Simulation summary

Q: What does PBE+D3(BJ) give for Ga2TeSe (R3m)?
A: The second-order elastic constant C33 is 34.40 GPa and the second-order elastic constant C44 is 11.89 GPa.

Q: What does GFN1-xTB (tight binding) give for the hafnium vanadium nitride HfV4N5 (Immm) (remark: without LO-TO splitting)?
A: The highest phonon wavenumber at q = 0 (without LO–TO splitting) is 709 cm-1.

When unstrained MgO (Fm-3m) is measured, the volume is 9.34 Å³/atom (296 K, diffraction).
Task: estimate the PBEsol+D3(BJ) result for the magnesium oxide MgO (+1.5% uniaxial strain along [111]).
Answer: cell volume per atom 9 Å^3/atom

Task: estimate the vdW-DF2 result for MnNiCl4 (P4/nbm).
Answer: largest on-site spin moment 4.567 Bohr magnetons

Q: What does SevenNet-l3i5 (machine-learned potential) give for WGeSi (I4mm) (+1.5% biaxial strain in the (001) plane)?
A: The cell volume per atom is 15 Å^3/atom.

Measurements on KAsF6 (R-3) find a volume of 14.17 Å³/atom (291 K, diffraction).
Q: What does PBEsol give for KAsF6 (R-3)?
A: The cell volume per atom is 14 Å^3/atom.

Task: estimate the PBE result for SiGeO4 (P21).
Answer: calculated bandgap energy 4.3 eV

Q: What does r²SCAN give for the bismuth aluminum oxide BiAlO3 (R3m) (-1.5% biaxial strain in the (0001) plane)?
A: The electron band mass is 0.31 m₀.

Q: What does PET-OMat-S (machine-learned potential) give for TaCrP8 (C2) (-1% biaxial strain in the (001) plane)?
A: The cell volume per atom is 16 Å^3/atom.

Task: estimate the r²SCAN result for LaAsP2 (C2/m).
Answer: electronic DOS in a window of about ±0.2 eV centered on the Fermi energy 0.407 states/eV per atom

Q: What does PBE give for the lanthanum rhodium germanide LaRh2Ge2 (I4/mmm)?
A: The calculated bandgap energy is 0.0 eV.

Task: estimate the PBEsol result for In2GaNAs2 (P3m1).
Answer: second-order elastic constant C33 150.9 GPa and second-order elastic constant C44 25.65 GPa

Task: estimate the LDA result for HfPbGeSiO8 (P-1).
Answer: calculated min. direct gap 1.394 eV

Q: What does PET-MAD-S 1.6 (machine-learned potential) give for NbPF (Cmmm)?
A: The cell volume per atom is 16 Å^3/atom.

Task: estimate the revPBE result for the zinc lead antimonide Zn2PbSb (Pm).
Answer: electronic DOS in a window of about ±0.2 eV centered on the Fermi energy 0.396 states/eV per atom and Fermi velocity averaged over the Fermi surface 9.317 10⁵ m/s

Task: estimate the PBEsol result for Ba3SiS (P3m1) (at 2 GPa) (remark: doubtful).
Answer: lattice parameter c 8.120 Å and mean radius of the first coordination shell around the barium site 3.466 Å

As measured, SiO2 (P42/mnm) has a bulk modulus of 313 GPa (stishovite).
Q: What does PET-MAD-S 1.6 (machine-learned potential) give for stishovite (SiO2) (P42/mnm)?
A: The bulk modulus B0 is 289 GPa.

Q: What does SevenNet-0 (machine-learned potential) give for the sodium vanadium oxide NaVO2 (C2/m) (-0.5% biaxial strain in the (001) plane)?
A: The cell volume per atom is 11 Å^3/atom.

Experimentally, unstrained BaTiO3 (Pm-3m) has a band gap of 3.41 eV (thermal gap from high-temperature equilibrium conductivity (above 600 C), conductivity minimum vs PO2).
Task: estimate the GW (G₀W₀@PBEsol) result for cubic BaTiO3 (Pm-3m) (+1% biaxial strain in the (111) plane).
Answer: calculated min. direct gap 3.116 eV

Q: What does PBEsol give for intermetallic ThAl (Cmcm) (+2.4% uniaxial strain along [100])?
A: The electronic DOS in a window of about ±0.2 eV centered on the Fermi energy is 0.987 states/eV per atom, the Fermi velocity averaged over the Fermi surface is 3.568 10⁵ m/s, the energy relative to the unstrained structure is 2.436 meV/atom and the uniaxial normal stress (compression negative) is 1.398 GPa.

Q: What does PET-OMat-S (machine-learned potential) give for the platinum cobalt nickel silicide PtCoNiSi6 (I4mm)?
A: The cell volume per atom is 14 Å^3/atom.

Measurements on unstrained TiO2 (rutile, P42/mnm) find a highest zone-centre phonon of 826 cm⁻¹ (B2g, highest Raman-active mode).
Task: estimate the PBE result for alpha-PbO2-type TiO2 (+3% biaxial strain in the (010) plane, other dimensions held) (remark: without LO-TO splitting).
Answer: highest phonon wavenumber at q = 0 (without LO–TO splitting) 727 cm-1

Q: What does PBEsol give for GeSi3O8 (C2/m)?
A: The calculated min. direct gap is 3.870 eV.

Task: estimate the WC result for Hf2Ti2CN3 (Pmm2) (remark: doubtful: it includes the strain energy of another functional's geometry).
Answer: enthalpy of formation -1.9 eV/atom

Q: What does PBE give for a 2D sheet of GeBi2Te4?
A: The electron band mass is 0.09 m₀.

Q: What does PBEsol give for ScAlTe2H2 (Pmm2)?
A: The enthalpy of formation is -0.4 eV/atom.

Task: estimate the SevenNet-0 (machine-learned potential) result for VMo3Ge4Si4 (Imm2) (+2.4% biaxial strain in the (001) plane).
Answer: energy relative to the unstrained structure 13.76 meV/atom and average in-plane normal stress (+ tensile, − compressive) 6.243 GPa

Q: What does r²SCAN give for intermetallic MgSnBi2 (R3m)?
A: The cell volume per atom is 37 Å^3/atom.

Q: What does r²SCAN give for L12 AgAu3?
A: The cell volume per atom is 17 Å^3/atom.

Task: estimate the r²SCAN result for berlinite AlPO4 (P3221) (remark: doubtful).
Answer: harmonic mean of the directional hole effective masses 3.917 m₀

Q: What does PBE+D3(BJ) give for AsVS2Se2 (P3m1)?
A: The electronic DOS in a window of about ±0.2 eV centered on the Fermi energy is 0.401 states/eV per atom, the electron spin polarization in an energy window around EF is -24.23 % and the largest on-site spin moment is 0.694 Bohr magnetons.

Task: estimate the PW91 result for FeCoPtNi (Pmmm).
Answer: electronic DOS in a window of about ±0.2 eV centered on the Fermi energy 0.682 states/eV per atom, Fermi velocity averaged over the Fermi surface 3.667 10⁵ m/s, electron spin polarization in an energy window around EF -51.17 % and largest on-site spin moment 2.874 Bohr magnetons